Simulation summary

GeCSi₆ (No. 146), As incorporated on the Ge sublattice, 1 out of 4
functional: DFT (LDA)
remark: doubtful: it includes the strain energy of another functional's geometry
energy of substitution: 0.42 eV

Ru (No. 63)
functional: LAK
density of states within about 0.4 eV of the Fermi energy: 0.813 states/eV per atom

orthorhombic AgF₂, nanosheet, 2-layer slab
functional: PBEsol+D3(BJ)
work function φ: 6.77 eV

TaVC₂ (No. 123), neutral interstitial N atom, supercell size: 32 atoms, reference: pure elements
functional: PET-OMat-S (machine-learned potential)
formation energy: 3.94 eV

PdNb₂S₃Se₃ (No. 8), nanosheet, 2-layer slab
functional: PBE+D3(BJ)
calculated VBM–CBM gap: 0.00 eV

ordered W₀.₅Mo₀.₅Se₂ (No. 187), As incorporated on the Se sublattice (next to 3 Mo), 1 out of 16
functional: optB86b-vdW
remark: doubtful
net magnetic moment of the simulation cell (spin only): 0.145 Bohr magnetons
maximum site-projected spin moment: 0.021 Bohr magnetons

ZrO2 (P42/nmc), (100) surface, 3.6 Å film
functional: LAK
electron affinity χ: 2.33 eV
expt.: ZrO2 (phase not stated): electron affinity = 2.5 eV

Fe₃PtNi₂ (No. 65), (1 0 0) facet, 7.3 Å thick
functional: DFT-PBE
magnetic moment: 1.69 μ_B/atom

NiAs-type CrSb
functional: DFT-PBEsol
density of states within about 0.2 eV of the Fermi energy: 0.585 states/eV per atom
avg. Fermi velocity vF: 4.539 10⁵ m/s
spin polarization ratio near the Fermi energy: 22.23 %
maximum site-projected spin moment: 2.631 Bohr magnetons
expt.: ordered moment = 2.7 μB (hexagonal, for Cr, neutron diffraction)

cubic BaPtAs, neutral Pt vacancy, supercell size: 24 atoms, reference: pure elements
functional: PET-MAD-S 1.6 (machine-learned potential)
formation energy: 1.46 eV

In₃P₂As (No. 119)
functional: PBE+D4
remark: doubtful: it includes the strain energy of another functional's geometry
heat of formation: -0.21 eV per atom

TiGeSi₂O₈ (No. 5)
functional: DFT-PBEsol
compression modulus: 9 GPa

CoAuSi₂ (No. 31)
functional: DFT (LDA)
calculated VBM–CBM gap: 0.00 eV

TaVC (P3m1), (11-20) surface, 6.0 Å film
functional: DFT-PBE
calculated VBM–CBM gap: 0.00 eV

WO₃ (No. 113), Ta incorporated on the W sublattice, 12.5% Ta-doped
functional: DFT-PBE
remark: doubtful: the cell isn't fully relaxed
calculated width of the largest electronic gap close to EF: 1.486 eV
calculated highest occupied to lowest unoccupied eigenvalue gap: 0.000 eV
expt.: undoped WO3 (P21/c): band gap = 2.6 eV (bulk)

HfWN2 (P-6m2), (11-20) surface, 4.4 Å film
functional: revPBE
work function φ: 3.50 eV

ordered Si₀.₅Sn₀.₃₇₅Ge₀.₁₂₅ (No. 215)
functional: PET-OMAD-S (machine-learned potential)
heat of formation: 0.13 eV per atom

GeSi₅C₆ (No. 156), neutral interstitial Cu atom, 48-atom supercell
functional: B3LYP
remark: doubtful
net magnetic moment of the simulation cell (spin only): 0.500 Bohr magnetons
maximum site-projected spin moment: 0.021 Bohr magnetons

Fe2PCl (P4mm), sheet, 3 layers
functional: rev-vdW-DF2
remark: doubtful
calculated VBM–CBM gap: 0.00 eV

ordered Rb₀.₅Na₀.₅Ta₂O₆ (No. 216)
functional: DFT-PBEsol
remark: doubtful: the cell and its end members may not have kept one structure
mixing energy relative to RbTa₂O₆ and NaTa₂O₆ in the Fd-3m structure: 0.087 meV/atom

Mg2Zn5O7 (R3m), neutral Zn vacancy (site 3 of 5), 42-atom cell, from the pure elements
functional: PBE+D3
remark: doubtful: it includes the strain energy of another functional's geometry
formation energy: 5.59 eV

SnGeSi₄ (No. 156), (11-20) facet, 4.0 Å slab, dangling bonds saturated with H
functional: DFT-r2SCAN
distance between the slab's top and bottom atomic planes, not counting H: 2.175 angstrom
minimum pair distance r_min (H atoms omitted): 2.339 angstrom

SnSi₅ (No. 38)
functional: DFT-r2SCAN
V/N: 22.3 Å³/atom

hcp Mg (No. 194)
functional: DFT-PBEsol
V/N: 22.5 Å³/atom
expt.: volume = 23.24 Å³/atom (diffraction)

SrB₆ (No. 221), (1 1 0) facet, 11.9 Å thick
functional: SCAN
work function φ: 4.91 eV
expt.: SrB6 (Pm-3m): work function = 2.67 eV (thermionic emission)

ordered Ta₀.₇₅Nb₀.₂₅S₂ (No. 164), nanosheet, 3-layer slab
functional: r2SCAN+D3(BJ)
remark: doubtful
density of states within about 0.2 eV of the Fermi energy: 0.484 states/eV per atom

Ti₂NbN₃ (No. 164)
functional: DFT-PBEsol
calculated VBM–CBM gap: 0.00 eV

alpha-LiSiNO, (1 0 0) facet, 5.2 Å thick
functional: DFT-PBEsol
electron affinity χ: 2.46 eV

RuCoGeSi, (100)-oriented film, ~14 Å thick, indexed on the ordered crystal's axes, outermost Ge replaced by Pd
functional: DFT-r2SCAN
magnetic moment: 0.40 μ_B/atom

PtNiAl3 (P3m1), (11-20) surface, 6.2 Å film
functional: DFT (LDA)
remark: doubtful: it includes the strain energy of another functional's geometry
γ_surf: 1.77 J/m^2

Ge₃Si₁₁ (No. 8), neutral Ge vacancy (site 2 of 3), 56-atom cell, Ge-rich growth conditions
functional: PET-OMAD-S (machine-learned potential)
formation energy: 2.84 eV

CsW₃O₉ (No. 191), neutral O vacancy (4-fold site), 26-atom supercell
functional: DFT-PBEsol
average nearest-neighbor outward relaxation at the defect site: 0.458 angstrom
largest host-atom relaxation distance: 0.822 angstrom